Computed values

[r2SCAN meta-GGA] RbLi2CrO4 (I-42m), spins ferromagnetic: cell volume per atom = 13.2 A^3/atom
[DD-RSH-CAM] ordered MgGa0.5Al1.5O4 (#160), +1.2% isotropic strain within the (10-10) plane: theoretical bandgap energy = 7.22 eV
[DFT-LDA] As1 Sb1 (#51), ordering with Pmma symmetry, 33% of pairs unlike (remark: doubtful): density of states within about 0.4 eV of the Fermi energy = 0.214 states/eV per atom
[r2SCAN+D3(BJ)] Al2 Ca2 Se3 Te2 (#164): cell volume per atom = 28.8 A^3/atom
[MACE-MPA-0 (machine-learned potential)] Mo3 Nb2 (#166): min. optical phonon freq. at Γ (imag. as negative) = 191.3 cm⁻¹
[HSE06 hybrid DFT] Al1 O4 W1 (#65), +0.75% [010] uniaxial strain: cell volume per atom = 9.9 A^3/atom [measured: unstrained Al1 O4 W1 (C2/m): volume 9.78 Å³/atom (diffraction)]
[r2SCAN+D3(BJ)] C10H2F4O2S (P-1): maximum distance from S to its first-shell neighbors = 1.716 angstrom
[HSE06 hybrid DFT] MnPd4Pt (C2/m), +3% biaxial strain in the (001) plane, other dimensions held: net spin moment = 0.15 μ_B/atom